Calculated properties

PBE+D3(BJ) run on ordered Rb0.5K0.5Cl (R-3m), (11-20) slab, 11.3 Å thick finished: theoretical band gap = 4.32 eV
DFT (PBEsol) run on Ni3Al4 (C2/m), (001) slab, 13.6 Å thick finished: WF = 4.45 eV
DFT (PBEsol) run on FeTe2, (010) film, about 9 Å thick, with S for the outermost Te finished: ⟨dNN⟩ = 2.354 Å, geometric thickness (center to center of the outermost atoms) = 7.293 Å, distance from a substituent to the closest unsubstituted atom of the slab = 2.173 Å
DFT (PBE) run on Co4Ni2PtCu5 (Pmm2) finished: ρ_calc = 10.11 g/cm3, ⟨dNN⟩ = 2.503 Å, unit-cell edge length a = 2.557 Å, cell length b = 4.190 Å, lattice parameter c = 13.28 Å, mean separation ⟨d⟩ between nickel and its 12 closest neighbors = 2.560 Å
DFT (PBEsol) run on MgCd3Zn4O8 (P3m1) finished: atomic volume = 13.4 Å^3/atom
PET-OMAD-S (machine-learned potential) run on Zn2PBr (R3m), sheet, number of layers: 1 (remark: doubtful: it includes the strain energy of another functional's geometry) finished: enthalpy of formation = -0.38 eV atom⁻¹
r2SCAN meta-GGA run on K2AlF5 (P4/mmm) finished: atomic volume = 16.0 Å^3/atom [measured: volume = 16.45 Å³/atom (diffraction)]
SevenNet-l3i5 (machine-learned potential) run on LaYAl2O6 (R32), Ba_La defect, 1 out of 4 finished: substitution energy = 4.42 eV
PBE+D3(BJ) run on rock-salt AlAs (Fm-3m), (001) surface, 15.8 Å film finished: theoretical band gap = 0.00 eV [measured: bulk AlAs (zinc blende, F-43m): band gap = 2.2 eV (300 K)]
DFT (PBE) run on β-Ga2O3, (100) slab, 17.9 Å thick finished: theoretical minimum direct band gap = 2.291 eV [measured: bulk Ga2O3 (β, C2/m): smallest direct gap = 4.9 eV (ARPES)]
DFT (PBE) run on CoNiSi4 (R-3m), (11-20) surface, 5.6 Å film finished: WF = 5.00 eV
PET-MAD-S 1.6 (machine-learned potential) run on L10 NiZn (P4/mmm), (110) slab, 7.7 Å thick finished: E_surf = 1.83 J m⁻²
PW91 run on inverse perovskite Ba3PbO finished: theoretical band gap = 0.00 eV
r2SCAN meta-GGA run on InGa2Al4PAs6 (Cm) (remark: doubtful: it includes the strain energy of another functional's geometry) finished: enthalpy of formation = -0.54 eV atom⁻¹
DFT (PBEsol) run on ordered Ga0.4Al0.6As (Imm2) finished: theoretical band gap = 1.24 eV
r2SCAN+rVV10 run on Al3Ga3As4Bi2 (Cm), neutral Ga_As defect (site 2 of 2), pure-element reservoirs, 48-atom supercell (remark: doubtful: it includes the strain energy of another functional's geometry) finished: defect formation energy = 2.14 eV
optB88-vdW run on Si2CGe (P63mc), (11-20) slab, 6.9 Å thick finished: theoretical band gap = 0.50 eV
DFT-LDA run on cubic K3Sb (Fm-3m), (110) surface, 11.6 Å film (remark: doubtful: the cells may differ in a second way, such as a distortion that only some of them made, so their differences needn't come from the stated change) finished: theoretical minimum direct band gap = 0.479 eV [measured: K3Sb (cubic, Fm-3m): band gap = 1.4 eV (p-type photocathode)]
r2SCAN meta-GGA run on InAlAs2 (P-3m1), Cd substituting for Al, 1 in 9 finished: DOS near EF (about ±0.4 eV) = 0.361 states/eV per atom
r2SCAN meta-GGA run on BaZrTe6 (Amm2) (remark: doubtful: it includes the strain energy of another functional's geometry) finished: enthalpy of formation = -0.78 eV atom⁻¹
DFT (PBEsol) run on beta-TaNO (P21/c) finished: theoretical largest energy gap near the Fermi level = 1.892 eV, theoretical energy separation between the highest filled and lowest empty states = 1.892 eV [measured: band gap = 2.4 eV (powder, metal-loaded photocatalyst)]
DFT-LDA run on Ag2S (Cmcm), (100) slab, 9.3 Å thick finished: EA = 4.55 eV [measured: Ag2S (P21/c): electron affinity = 3.66 eV]
HSE06@PBE run on SnPbO2 (P4/nmm), sheet, 3L finished: theoretical band gap = 1.60 eV
HSE06 hybrid DFT run on MnFeS2O8 (C2/m) finished: net magnetic moment μ = 0.75 μB per atom